DFT results

With LDA, we obtain for InAlO3 in R3c (biaxially strained by +0.5% in the (10-10) plane) a calculated band gap of 2.16 eV.
With GGA-PBE, we obtain for TaCuAl2 in I4/mmm a density of 7.944 g/cm3, an average nearest-neighbor distance of 2.695 Å, a lattice parameter a of 3.811 Å, a c of 8.589 Å and an average distance from the Cu site to its 12 nearest neighbors of 2.812 Å.
With PET-OMat-S (machine-learned potential), we obtain for Nb2CSi in R-3m a ΔH_f of -0.41 eV/atom.
With r²SCAN, we obtain for BaSr2V2O6 in C2/m a maximum local spin moment of 1.710 μB.
Calculations on Sr3GeS in P3m1 with MACE-MPA-0 (machine-learned potential) yield a volume per atom of 36.6 A^3/atom.
Calculations on PbSe2O5 in P21/c (under uniaxial strain of -0.5% in the [010] direction) with r²SCAN yield a conduction-band effective mass of 1.66 m₀.
Calculations on HfSi2O6 in C2 with GGA-PBEsol yield a volume per atom of 15.5 A^3/atom.
Calculations on NaClF2 in R-3m with GW (G0W0@PBE) yield a calculated direct band gap of 7.480 eV.
Calculations on EuZn3Si3 in P63/mmc with PBE+U yield a volume per atom of 21.1 A^3/atom.
Calculations on Na3Cl2Br in P-6m2 (biaxially strained by -1.5% in the (0001) plane) with GGA-PBEsol yield a strain energy E_s of 1.761 meV/atom and an avg. in-plane stress (+ = tension) of -0.816 GPa.
With r²SCAN, we obtain for fcc Au a DOS within ~0.2 eV of E_F of 0.272 states/eV per atom, a Fermi velocity averaged over the Fermi surface of 14.16 10⁵ m/s, a Voigt–Reuss–Hill shear modulus of 18.29 GPa, an isotropic Young's modulus in the Voigt–Reuss–Hill (VRH) scheme of 52.79 GPa, an elastic stiffness coefficient c11 of 169.3 GPa and an elastic stiffness coefficient c12 of 147.6 GPa. In the lab, Au (Fm-3m) shows a shear modulus of 27.6 GPa (polycrystal, wire, torsional vibration), a Young's modulus of 79 GPa (fcc), a C11 of 192.9 GPa (single crystal) and a C12 of 161 GPa.
Calculations on a sheet of HgZnCl4 (+3% uniaxial strain in its plane, at right angles to a shortest lattice vector) with HSE06@PBE yield a calculated band gap of 3.93 eV.